compound	symmetry	case	theory	remark	result	measured
CuAuAl2S4	I-4	at 2 GPa	evGW0@r2SCAN	-	calculated smallest direct gap 2.412 eV	-
ordered GeS₀.₄Se₁.₆	C2/m	-	HSE06	-	calculated smallest direct gap 0.559 eV	-
CBr₃F₃Ge	C2/m	-	vdW-DF-cx	-	calculated smallest direct gap 3.470 eV	-
K₄Cd₄As₂BiSb	I4mm	fixed K₄Mg₄As₂BiSb cell	r2SCAN+SOC	-	calculated smallest direct gap 0.158 eV	-
AuGaSe₂	Ibam	-	SCAN	-	calculated smallest direct gap 0.896 eV	-
Ge₃Cl₂Br₄	P3̄m1	-	B3PW91	-	calculated smallest direct gap 3.519 eV	-
CdHgZn3Se5	Imm2	+3% biaxial strain in the (001) plane, other dimensions held	PBEsol+D3	-	calculated smallest direct gap 0.417 eV	-
Ne	Fm-3m	-	HSE06+D3	-	calculated smallest direct gap 14.71 eV	Ne (Fm-3m): band gap = 21.58 eV (at an unstated temperature, by optical transmission, on a film)
CaLaCuS₃	Cmcm	-	HSE06	-	calculated smallest direct gap 2.481 eV	-
iron disilicide	Cmce	+1.5% isotropic strain within the (100) plane	PBEsol0	-	calculated smallest direct gap 2.466 eV; energy relative to the unstrained cell 8.560 meV/atom; mean in-plane stress, positive in tension 7.551 GPa	unstrained FeSi2 (β, Cmce): smallest direct gap = 0.85 eV (298 K, optical measurements)
LuAuOS	Cmme	-	HSE06	-	calculated smallest direct gap 0.779 eV	-
C₁₀H₁₀AuN₂Se₈	P1̄	-	LDA	doubtful: the gap is so narrow that the bands may be crossed or inverted	calculated smallest direct gap 0.104 eV	-